| compound | symmetry | system | measured | functional | theoretical Eg [eV] |
|---|---|---|---|---|---|
| Sc2Mo4Al3C3 | Cmcm | - | - | r²SCAN | 0.0 |
| SnSi2C3 | P3m1 | - | - | GGA-PBEsol | 1.1 |
| Al3InP2As2 | No. 25 | at a pressure of 1 GPa | - | HSE06@PBE | 1.8 |
| Sc3AlN4 | Cmmm | +0.8% biaxial strain in the (001) plane | - | HSEsol | 1.3 |
| ordered Ge0.25Si0.75O2 | No. 71 | under +4.5% shear between [010] and [100] | - | GGA-PBEsol | 3.8 |
| Na3As-type trirubidium antimonide | - | (0001) biaxial strain, ε = +1.2% | Rb3Sb (cubic, Li3Bi type, Fm-3m): band gap 1.0 eV (p-type) | PBE0@PBE | 1.3 |
| AuCuSn2 intermetallic | No. 44 | (010) biaxial strain, ε = -1% | - | rev-vdW-DF2 | 0.0 |
| Sn5S2Se2Te | No. 44 | (010) biaxial strain, ε = +0.75% | - | GGA-PBEsol | 0.0 |
| Fe2Pt3Ni3 intermetallic | No. 99 | [001] axis strained uniaxially by +1% | - | AM05 | 0.0 |
| yttrium scandium aluminum nitride (Y3Sc2AlN6) | No. 156 | P3m1-ordered, unlike-pair fraction 7% | - | LDA | 0.0 |
| YGe2SbTe5 | No. 156 | [0001] axis strained uniaxially by +0.8% | - | HSE06@PBE | 0.8 |
| La3AgGeS7 | P63 | - | band gap 2.5 eV (hexagonal) | HSE06@PBE | 3.4 |
| lanthanum silver titanium oxide (LaAgTi2O6) | No. 123 | - | - | HSEsol | 3.2 |
| GeSiO4 | P-3m1 | - | - | HSE06@PBE | 5.6 |
| B2 RuSc | No. 221 | +1.5% biaxial strain in (001), no Poisson relaxation | - | PW91 | 0.0 |
| ordered Ge0.5Sn0.5O2 | No. 14 | (001) biaxial strain, ε = +0.8% | - | HSE06@PBE | 2.4 |
| vacancy-ordered double perovskite cesium titanium(IV) chloride | - | at a pressure of 4 GPa | Cs2TiCl6 (Fm-3m): optical gap 2.54 eV (film, optical absorption onset) | GGA-PBE | 2.2 |
| tetrachlorostannane (SnCl4) | No. 13 | - | - | PBE+D3(BJ) | 2.3 |
| HgZnTe2 | R3m | - | - | LAK | 0.3 |
| YSc7N8 | P2/m | - | - | GGA-PBEsol | 0.0 |
| tin titanium oxide (SnTi3O8) | No. 156 | - | - | LDA | 3.6 |
| NbLi2AsO6 | No. 146 | - | - | GGA-PBE | 2.7 |
| silver tantalum niobium oxide (Ag2TaNbO6) | No. 38 | - | - | mBJ | 2.3 |
| Ruddlesden–Popper FeSr2O3F | - | (001) biaxial strain, ε = +0.5% | - | GGA-PBE | 0.0 |
| indium gallium aluminum antimonide (InGa2AlSb4) | No. 160 | - | - | mBJ | 0.6 |
| TiLaO2Se | No. 123 | - | - | PW91+U | 0.0 |
| AgCuAl2 | R3m | +1% biaxial strain in the (11-20) plane | - | GGA-PBE | 0.0 |
| barium aluminum tantalate (Ba2AlTaO6) | No. 123 | - | - | GW (G0W0 from PBE) | 2.4 |
| CuInSe2 | P-4m2 | at 1.5 GPa | CuInSe2 (chalcopyrite, I-42d) at ambient pressure: band gap 1.01 eV (quoted experimental gap-composition relation) | revPBE | 0.0 |
| cobalt monotelluride (CoTe) | - | 2D slab | - | HSE06 | 0.0 |
| aluminum monophosphide (AlP) | No. 186 | at the lattice parameters of AlAs | unstrained AlP (F-43m): band gap 2.45 eV (300 K, indirect) | GW (G0W0 from PBE) | 2.8 |
| cubic lead(II) titanate | - | - | - | HSE06 | 2.7 |